## Hf2Ir (space group I4/mmm, no. 139)
PET-OMAD-S (machine-learned potential) results
V/N: 18.2 A^3/atom

## IrV3Zr2 (space group R-3m, no. 166)
DFT-r2SCAN results
V/N: 16.5 A^3/atom

## GaInS2Se (space group Cmc21, no. 36)
HSE06+D3 results
V/N: 23.7 A^3/atom

## lithium monophosphide (space group P21/c, no. 14)
PET-MAD-S 1.6 (machine-learned potential) results
V/N: 15.6 A^3/atom
experiment: volume 15.58 Å³/atom (diffraction)

## Be4Si3GeP2Sb2As4 (space group P1)
DFT-r2SCAN results
V/N: 19.9 A^3/atom

## Al3GaInO8 (space group Cm, no. 8)
DFT-r2SCAN results
V/N: 10.3 A^3/atom

## Ni3Y2 (space group Cmce, no. 64)
DFT-r2SCAN results
V/N: 17.3 A^3/atom

## BaAuSn (space group P63/mmc)
DFT-PBEsol results
V/N: 30.8 A^3/atom

## CrPt7 (space group P-1, no. 2)
MACE-MPA-0 (machine-learned potential) results
V/N: 15.3 A^3/atom

## ordered Ba0.5Sr0.5PtIn2 (space group P-1, no. 2)
SevenNet-l3i5 (machine-learned potential) results
V/N: 26.5 A^3/atom

## MgSnTaZn (space group P-1, no. 2)
DFT-r2SCAN results
V/N: 18.0 A^3/atom

## Au4Cu (space group I4/m, no. 87)
PET-OMat-S (machine-learned potential) results
V/N: 16.9 A^3/atom